{"compound": "K6 O2 Te1", "space_group": "P-31m", "system": "same cell size and shape as K6O2Se", "method": "SevenNet-l3i5 (machine-learned potential)", "lowest zone-center optical phonon frequency (negative if imaginary) [cm-1]": 25.16}
{"compound": "Nb1 V1 W2", "space_group": "Cmmm", "method": "HSE06 hybrid DFT", "calculated band gap [eV]": 0.0}
{"compound": "CaZn2As2", "space_group": "P-3m1", "method": "r2SCAN meta-GGA", "mean atomic volume [A^3/atom]": 21, "experimental value": "volume = 21.03 Å³/atom (diffraction)"}
{"compound": "PbSeS", "space_group": "Pmn21", "method": "HSE06 hybrid DFT", "ΔEf [eV/atom]": -0.3}
{"compound": "Al1 Cd1", "space_group": "P-6m2", "system": "(3,3) superlattice", "method": "DFT (PBEsol)", "volumetric mass density [g/cm3]": 6.100, "avg. NN distance rNN [Å]": 2.897, "cell parameter a [Å]": 2.899, "c [Å]": 15.64, "mean separation ⟨d⟩ between cadmium and its 12 closest neighbors [Å]": 3.067, "mean separation ⟨d⟩ between aluminum and its 12 closest neighbors [Å]": 2.932}
{"compound": "Al3 As1 In1 Sb3", "space_group": "Amm2", "method": "rev-vdW-DF2", "remark": "doubtful: the gap is so narrow that the bands may be inverted", "hole effective mass mh* harmonically averaged over directions [m0]": 0.091}
{"compound": "Ba3 O7 Ti2", "space_group": "Fmm2", "system": "-2.25% [010] uniaxial strain", "method": "r2SCAN meta-GGA", "E_strained − E_unstrained [meV/atom]": 3.624, "stress along the uniaxial loading direction (positive for tension) [GPa]": -3.606}
{"compound": "As1 Cd1 Hg1 I3 Zn1", "space_group": "Pm", "method": "r2SCAN meta-GGA", "mean separation ⟨d⟩ between cadmium and its 4 closest neighbors [Å]": 2.808, "mean separation ⟨d⟩ between zinc and its 4 closest neighbors [Å]": 2.646}